Task: estimate the optB88-vdW result for BiZn₄CsAs₂ [P4/mmm].
Answer: volume 25.8 Å³ per atom

Q: What does HSE06 give for GaAlZn₄La₆ [I4/mmm]?
A: The DOS near EF (about ±0.4 eV) is 0.761 states/eV per atom.

Task: estimate the HSE12s result for half-Heusler PtMgSb (+1% (110) biaxial strain).
Answer: DOS near EF (about ±0.2 eV) 0.349 states/eV per atom, Fermi velocity averaged over the Fermi surface 9.408 10⁵ m/s, E(ε) − E(0) 1.844 meV atom⁻¹ and direction-averaged in-plane stress σip (positive for tension) 1.574 GPa

Q: What does vdW-DF2 give for black phosphorus (P)?
A: The volume is 22.7 Å³ per atom.
Experiment gives it a volume of 19.03 Å³/atom (293 K, diffraction).